SrMg2Au2Sn2 (space group R-3m) was studied in PET-MAD-S 1.6 (machine-learned potential), where its lowest ω_opt(Γ) (< 0 if imaginary) equals 38.50 cm-1.

RbTaBr6 (space group R-3m) was studied in SCAN, where its electron band mass equals 2.17 mₑ.

Within rMS-RPBEl, trigonal Y3Zn2Ga (space group P-3m1, trigonal) (+0.8% (0001) biaxial strain) is found to have a N(E) within ~0.2 eV of E_F of 0.813 states/eV per atom.

Experimentally, unstrained ZnO (wurtzite, P63mc) has an electron mass of 0.27 m_e. Within r²SCAN, ZnO (space group P3m1) (+2.4% uniaxial strain along [11-20]) is found to have an electron band mass of 0.18 mₑ.

Within GGA-PBEsol, rhombohedral Ti3Ag3Ir2 (space group R-3m, rhombohedral) is found to have a computed energy gap of 0.00 eV.

Within LDA, Ca5PdCu4 (space group P4/mmm) is found to have an enthalpy of formation of -0.16 eV/atom.

Within HSE, orthorhombic SrLaNaSTe2 (space group Cmcm, orthorhombic) (same cell size and shape as SrLaAgSTe2) is found to have a computed direct band gap of 2.115 eV.

tetragonal Ba2FeF6 (space group I4/mmm, tetragonal) (AFM, alternating (001) planes) was studied in r²SCAN, where its net spin moment equals 0.00 Bohr magnetons per atom.

Within LDA, CsCl-type CoSi (space group Pm-3m, cubic) is found to have a V/N of 10.2 Å³/atom.

Within SevenNet-0 (machine-learned potential), Zr2Nb2Ge3 (space group C2/m) is found to have a V/N of 18.5 Å³/atom.

Within optB88-vdW, rhombohedral CsIrS2 (space group R3m, rhombohedral) is found to have a V/N of 22.8 Å³/atom.

Cd2HgS3 (space group Imm2) was studied in GAM, where its V/N equals 27.4 Å³/atom.

Within r2SCAN-L, Sr4Ir4Ga2PbGe (space group I4mm) (remark: doubtful: it includes the strain energy of another functional's geometry) is found to have an enthalpy of formation of -0.51 eV/atom.

K2TiPoO6 (space group Fm-3m) was studied in HSE, where its electron band mass equals 0.34 mₑ.

orthorhombic In2BiS4 (space group Imma, orthorhombic) (uniaxial strain ε = +4.5% along [010]) was studied in r²SCAN, where its V/N equals 26.0 Å³/atom.

monoclinic Sn2Cd3Se2Te3 (space group C2/m, monoclinic) was studied in r²SCAN, where its average distance from the Cd site to its 6 nearest neighbors equals 2.994 Å.

Within PBEsol+DMFT, tetragonal Fe3Co4Si (space group P4/mmm, tetragonal) is found to have a computed energy gap of 0.00 eV.

Within GGA-PBEsol, Mn4CoAl5 (space group P4/mmm) (+0.5% biaxial strain in the (001) plane) is found to have an optical reflectivity at a wavelength of 589 nm of 50.58 %, a RI at 589 nm of 2.441, an extinction coefficient k at 589 nm of 2.813, a RI at 193 nm of 2.299 and an extinction coefficient k at 193 nm of 2.545.

As measured, unstrained AuCu (P4/mmm) has a volume of 14.39 Å³/atom (diffraction). Within GGA-PBEsol, L10 AuCu (space group P4/mmm) (+1.6% uniaxial strain along [110]) is found to have a V/N of 14.2 Å³/atom.

Within PBE+U, CsCoZrF7 (space group Cmcm) is found to have a maximum local spin moment of 2.810 μB.

Within MACE-MPA-0 (machine-learned potential), cubic TiIr2Al (space group Fm-3m, cubic) is found to have an enthalpy of formation of -0.93 eV/atom.

Within BEEF-vdW, orthorhombic Mn4FeNi3 (space group Pmmm, orthorhombic) is found to have a N(E) within ~0.2 eV of E_F of 0.802 states/eV per atom, a spin polarization P close to the Fermi level of 7.66 % and a maximum local spin moment of 3.469 μB.

orthorhombic K2Au2ZrTe4 (space group C222, orthorhombic) was studied in TASK, where its strong-absorption onset (α = 10 μm⁻¹) equals 2.015 eV, its optical reflectivity at a wavelength of 589 nm equals 32.28 %, its RI at 589 nm equals 3.497, its extinction coefficient k at 589 nm equals 0.656, its RI at 193 nm equals 2.067 and its extinction coefficient k at 193 nm equals 1.205.

tetragonal GdAu2Si2 (space group P4/nmm, tetragonal) was studied in r²SCAN, where its N(E) within ~0.2 eV of E_F equals 0.284 states/eV per atom, its spin polarization P close to the Fermi level equals 1.86 % and its maximum local spin moment equals 6.803 μB.